## B2NAs (P-4m2), +3% uniaxial strain along [110]
PET-OMat-S (machine-learned potential) results
atomic volume: 9.9 Å3/atom

## Ge5Sn (I-4m2)
r²SCAN results
atomic volume: 24.8 Å3/atom

## BN (boron nitride) (F4̄3m)
WC results
atomic volume: 5.9 Å3/atom
lab value: volume 5.91 Å³/atom (diffraction)

## B₃AlN₄ (P3m1)
PBEsol results
atomic volume: 7.0 Å3/atom